Pb2TeO5 (C2/c) by r²SCAN+rVV10 => density ρ 8.72 g cm⁻³, signed distance to the hull of all other phases (positive above) 9 meV per atom, cohesive energy Ec 4.18 eV atom⁻¹; vs measured: density = 8.806 g/cm³ (ottoite, calculated from X-ray cell)
Se4S (P3_221) by DFT-r2SCAN => formation energy per atom 0.02 eV atom⁻¹
K7BaPdTa7O24 (R3m) by r²SCANh => cell volume per atom 12.6 Å³ per atom
beta-Ga2O3 (C2/m), interstitial H by a hydrogen-like model (on r²SCAN's band mass) (remark: a hydrogen-like estimate) => ionisation energy of the defect's deepest level with respect to the nearer band edge (HSE06) 0.03 eV, HSE06 donor ionisation energy of interstitial hydrogen (level below EC) 0.03 eV
Zn10PdO12(40-1) (C2/m) by DFT-r2SCAN => γ_surf 0.89 J m⁻²
CaY2Co2Si3O12 (I4_1/acd) by r²SCAN+U (remark: the magnetic order is undecided) => net magnetization 0.00 μ_B/atom
BaIr2O6 (P6_3/mcm) by DFT-r2SCAN => density ρ 7.55 g cm⁻³, signed distance to the hull of all other phases (positive above) 19 meV per atom, cohesive energy Ec 5.11 eV atom⁻¹
LiHf4Zn2Al17 (Cmmm) by DFT-r2SCAN => shear modulus 64 GPa, Young's modulus 158 GPa
Mn2C(10-11) (P-31m) by DFT-r2SCAN => work function Φ 3.65 eV
AlCr2N3 (P-3m1), compare: mixture by DFT (LDA) => volume in the local-density approximation 8.10 Å³ per atom, LDA-calculated formation enthalpy ΔHf at 0 K -0.989 eV atom⁻¹, largest atomic magnetic moment in the local density approximation 1.73 μ_B
BaMo6O12 (R-3) by DFT-r2SCAN => net magnetization 0.00 μ_B/atom
orthorhombic perovskite YInO3(121) by DFT-r2SCAN => γ_surf 1.28 J m⁻²
MgAlBO4 (Pnma) by a hybrid's calculation of manganese's light (HSE06 ΔSCF on r²SCAN+U's structure, scaled to measurement) => luminescence energy of divalent manganese 1.83 eV
CeTh7O16 (Fmmm) by DFT-r2SCAN => formation energy per atom -4.13 eV atom⁻¹
neodymium iron garnet (Nd3Fe5O12) by r²SCAN+U => formation energy per atom -2.53 eV atom⁻¹
Zn2SnS4 (I-4), Zn-site Ag by r²SCAN, against HSE06's band edges => acceptor ionisation energy (EA − EV) 0.84 eV, deepest defect energy level (above the VBM or below the CBM, whichever is closer) 0.84 eV, defect-related photoluminescence (PL) peak energy 1.47 eV, classical carrier capture barrier ΔEb 2.03 eV
Li2TiN2(112) (I4_1/acd) by DFT-r2SCAN => γ_surf 0.93 J m⁻²
BaMg2Al2N4 (P4/m), (110) surface by DFT-r2SCAN => γ_surf 1.18 J m⁻²
YGeTe (P4/nmm) by optB86b-vdW => net magnetization 0.00 μ_B/atom
CuAlI4 (I-4) by r²SCAN+rVV10 => density ρ 4.68 g cm⁻³, signed distance to the hull of all other phases (positive above) -24 meV per atom, cohesive energy Ec 2.86 eV atom⁻¹
2H-TaSe2 by r²SCAN+D4 => bulk elastic modulus 42 GPa; vs measured: TaSe2 (phase not stated): bulk modulus = 44 GPa
CaScAl (I4/mmm) by DFT-r2SCAN => cell volume per atom 27.7 Å³ per atom
Nb5Re2Os (I4/mmm), O interstitial by DFT-r2SCAN => O binding energy (one added atom) 1.46 eV, partial atomic volume of a single added O atom 8.2 Å^3
K4Na4Tl3InAl4F24 (P-43m) by DFT-HSE06 => calculated electronic band gap 5.47 eV
Fe22GaB6(100) (Fm-3m) by DFT-r2SCAN => γ_surf 2.65 J m⁻²
MoN (Pnma) by DFT-r2SCAN => cell volume per atom 10.1 Å³ per atom; vs measured: MoN (P63mc): volume = 10.01 Å³/atom (diffraction)
Ca3Al2O5F2 (I4/mmm) by HSEsol => cell volume per atom 11.0 Å³ per atom
Ni2GaSn (P2_1) by r²SCAN+rVV10 => net magnetization 0.00 μ_B/atom
ZnIn10Al8SiP20 (P1) by r²SCAN+rVV10 => formation energy per atom -0.50 eV atom⁻¹
TaWFeCoGeSi (Pmm2) by DFT-r2SCAN => density ρ 11.04 g cm⁻³, cohesive energy Ec 5.93 eV atom⁻¹
WSeS (P6_3mc) by the study of doping limits (r²SCAN+rVV10, against HSE06's band edges) => p-type doping limit above the VBM -1.81 eV, n-type doping limit (E_CBM − EF) -0.99 eV
AgMgInSe3 (Cm) by r²SCAN+rVV10 => net magnetization 0.00 μ_B/atom